Within LDA, omega-phase Ti is found to have a bulk elastic modulus of 127 GPa. In the lab, it shows a bulk modulus of 107 GPa (equation of state from high pressure-temperature diffraction).
ordered HgS0.4Se0.4Te0.2 [No. 21] was studied in PET-OMat-S (machine-learned potential), where its bulk elastic modulus equals 42 GPa.
Within PBE, NaCl-type SnAs is found to have a bulk elastic modulus of 64 GPa.
Within PET-OMAD-S (machine-learned potential), ordered Hf0.5Zr0.5N [No. 187] is found to have a bulk elastic modulus of 236 GPa.
the magnesium tantalum oxide MgTa2O6 [No. 65] was studied in SevenNet-0 (machine-learned potential), where its bulk elastic modulus equals 169 GPa. Measurements on MgTa2O6 (P42/mnm) find a bulk modulus of 205.8 GPa (powder, high-pressure synchrotron X-ray diffraction).
the potassium cadmium chloride KCdCl3 [No. 221] was studied in PW91, where its bulk elastic modulus equals 31 GPa.
Within PET-MAD-S 1.6 (machine-learned potential), Al3S4 [Fd-3m] is found to have a bulk elastic modulus of 83 GPa.
Within PBEsol, NaCl-type HfC is found to have a bulk elastic modulus of 256 GPa. Experimentally, it has a bulk modulus of 242 GPa (B1 NaCl, 298 K).
Within PET-MAD-S 1.6 (machine-learned potential), ordered LuSb0.75P0.25 [No. 221] is found to have a bulk elastic modulus of 72 GPa.
Within PBE, the zirconium ruthenium nickel silicide ZrRuNiSi2 [No. 119] is found to have a bulk elastic modulus of 183 GPa.
Within PET-MAD-S 1.6 (machine-learned potential), Pb2CGe [No. 160] is found to have a bulk elastic modulus of 54 GPa.
Within SevenNet-l3i5 (machine-learned potential), ordered GaP0.25As0.5Sb0.25 [No. 160] is found to have a bulk elastic modulus of 60 GPa.